Calculated properties

| Formula | Space group | Method | Result | experiment |
|---|---|---|---|---|
| alpha-CoSO4 | - | DFT-HSE06 | magnitude of the largest Co magnetic moment within atomic spheres 2.63 μB | ordered moment = 3.3 μB (CrVO4 type, for Co) |
| Ag4TeF10 | I4/m | DFT-HSE06 | magnitude of the largest Ag magnetic moment within atomic spheres 0.34 μB; magnitude of the largest F magnetic moment within atomic spheres 0.19 μB | - |
| RaCr2(P2O7)2 | P-1, #2 | DFT-HSE06 | magnitude of the largest Cr magnetic moment within atomic spheres 2.44 μB | - |
| CaFeO3 | Imma | DFT-HSE06 | magnitude of the largest Fe magnetic moment within atomic spheres 3.51 μB | CaFeO3 (Pnma): ordered moment = 3.5 μB (for Fe, the larger of two Fe moments, in a spiral model, at 15 K, by neutron diffraction, on a powder) |
| Sr2Co(SeO3)3 | P-1, #2 | DFT-HSE06 | magnitude of the largest Co magnetic moment within atomic spheres 2.62 μB | - |
| RbMnCr2O8 | P-1, #2 | DFT-HSE06 | magnitude of the largest Mn magnetic moment within atomic spheres 3.27 μB | - |
| C12H32Br2CuO10 | P-1, #2 | DFT-HSE06 | magnitude of the largest Cu magnetic moment within atomic spheres 0.67 μB | - |
| NiP2O7 | P-1 | DFT-HSE06 | magnitude of the largest Ni magnetic moment within atomic spheres 1.86 μB; magnitude of the largest O magnetic moment within atomic spheres 0.53 μB | - |
| Na2MgMnO4 | P2/m, #10 | DFT-HSE06 | magnitude of the largest Mn magnetic moment within atomic spheres 2.70 μB | - |
| Ag3Mn(PO4)2 | P-1, #2 | DFT-HSE06 | magnitude of the largest Mn magnetic moment within atomic spheres 3.34 μB | - |
| Cs2TlMnCl6 | Fm-3m, #225 | DFT-HSE06 | magnitude of the largest Mn magnetic moment within atomic spheres 4.30 μB; magnitude of the largest Tl magnetic moment within atomic spheres 0.13 μB | - |
| Ca2FeAsO6 | P4mm, #99 | DFT-HSE06 | magnitude of the largest Fe magnetic moment within atomic spheres 3.81 μB; magnitude of the largest O magnetic moment within atomic spheres 0.25 μB | - |